First-principles data

| Crystal | Symmetry | System | experimental value | Theory | Remark | Volume per atom [Å³/atom] |
|---|---|---|---|---|---|---|
| tetragonal Sc2NiGa | No. 123 | - | - | SG4 | - | 17 |
| orthorhombic ZnSnAsP | No. 24 | +2.4% uniaxial strain along [100] | - | DFT-HSE06 | - | 24 |
| monoclinic Ni2AgS4 | No. 10 | at 6 GPa | - | DFT-r2SCAN | - | 16 |
| NiAs-type BeSe | - | - | - | WC | - | 15 |
| AgFe2SbTe4 | Fmm2 | - | - | DFT-PBEsol | not the ground state | 29 |
| FeTe | Fm-3m | - | FeTe (P63/mmc): volume = 17.67 Å³/atom (diffraction) | AM05 | not the ground state | 19 |
| C4H16Cl6N2Pt | Immm | - | - | rVV10 | - | 13 |
| rhombohedral MgSmPd4In2 | No. 166 | - | - | DFT-PBEsol | - | 18 |